monoclinic Zn3(BO3)2: theory against experiment

Volume
- calculated, r2SCAN: 11.13 Å³/atom
- experiment: 11.16 Å³/atom (diffraction)